Simulation summary

* Sc2In2AlN5 (space group R-3m): MACE-MPA-0 (machine-learned potential) atomic volume 11.5 Å³ per atom
* KCuCdS2 (space group Cmme): LDA+U conduction-band effective mass 0.32 m_e
* BaAg2SiS3Se (space group P1): TM conduction-band effective mass 0.27 m_e
* In2Al2P3As (space group R3m, no. 160): TM atomic volume 23.3 Å³ per atom
* RuSi2Al6 (space group P-62m, no. 189): PBEsol D(E) averaged from about 0.2 eV below to about 0.2 eV above E_F 0.298 states/eV per atom, arithmetic mean of the Voigt and Reuss shear moduli 59.03 GPa, polycrystalline Young's modulus (Hill) 149.6 GPa, elastic stiffness constant C11 206.4 GPa, elastic stiffness constant C12 70.54 GPa, elastic stiffness constant C13 66.12 GPa
* FrRb2H3 (space group P-3m1): PET-MAD-S 1.6 (machine-learned potential) atomic volume 29.5 Å³ per atom
* ZnAl2O4 spinel, ε_[111] = -2.25%, uniaxial: PBEsol (remark: without LO-TO splitting) top zone-centre optical mode 763 cm^-1; vs experiment: unstrained ZnAl2O4 (Fd-3m): highest zone-centre phonon = 758 cm⁻¹ (single crystal, Raman)
* Mg2Sc2MoWO8 (space group C2/m, no. 12): r²SCAN (remark: not the ground state; doubtful: the cells may be in different spin or electronic states, so their differences needn't come from the stated change) highest Γ-point phonon frequency of the simulation cell 656.3 cm^-1
* rhombohedral KNbO3 (space group R3m, no. 160), biaxially strained by +1% in the (11-20) plane: PBEsol minimum optical phonon frequency ω_min at the Γ point (imaginary modes negative) 166.5 cm^-1, average high-frequency dielectric constant 5.394, static refractive index n(0) averaged over directions 2.322; vs experiment: unstrained KNbO3 (Amm2): electronic permittivity = 4.69, refractive index = 2.2 (single crystal, at 633 nm)
* MgV2O6 (space group C2/m, no. 12), external pressure of 16 GPa: PBEsol (remark: without LO-TO splitting) top zone-centre optical mode 954 cm^-1; vs experiment: MgV2O6 (C2/m) at ambient pressure: highest zone-centre phonon = 925 cm⁻¹ (powder, Raman)
* Ti3VC2Ge2 (space group P3m1, no. 156): r²SCAN+rVV10 D(E) averaged from about 0.2 eV below to about 0.2 eV above E_F 0.557 states/eV per atom
* K3RbCdAs2 (space group R3m): r²SCAN (remark: doubtful) total (electronic + ionic) dielectric constant 8.1